DFT results

Compound & Symmetry & Case & Theory & Result & experimental value \\
\hline
Zn3Al24O40 & Cm & - & r2SCAN meta-GGA & elongation of the Wulff shape 1.05; flatness of the minimum-surface-energy crystal shape 1.5; dominant facet family's share of the equilibrium crystal shape (ECS) area 39 %; mean surface energy of the equilibrium morphology 1.305 J m⁻²; formation energy at a particle size of 5 nm -2.946 eV atom⁻¹ & - \\
Pb₂Ti₃O₈ (lead titanium oxide) & No. 12 & - & G0W0 with spin-orbit coupling & calculated bandgap energy 3.14 eV & - \\
SrGa₂O(BO₃)₂ & No. 167 & - & HSE06 hybrid DFT & V/N 14.7 A^3/atom & SrGa2O(BO3)2 (Cmcm): volume 11.67 Å³/atom (diffraction) \\
Li3SrP2 & C2/m & (20-1) surface & r2SCAN meta-GGA & surface energy 0.49 J m⁻² & - \\
LiReO2F4 & P-421m & (110) surface & r²SCAN+rVV10 & surface energy 0.24 J m⁻² & - \\
Ca₂Pt₇InAs₃ (calcium platinum indium arsenide) & No. 119 & - & r2SCAN meta-GGA & shear modulus 40 GPa; E-modulus 110 GPa & - \\
TlSc3N2 & P63/mmc & (10-10) surface & r²SCAN+rVV10 & electron work function 3.25 eV & - \\
TaP (tantalum phosphide) & No. 109 & - & r2SCAN meta-GGA & calculated density 11.19 g/cm³; formation energy ΔEcp relative to the most competing phases -189 meV/atom; cohesive energy Ec 6.67 eV atom⁻¹; DOS(EF) 0.04 per eV per atom & density 11.143 g/cm³ (X-ray) \\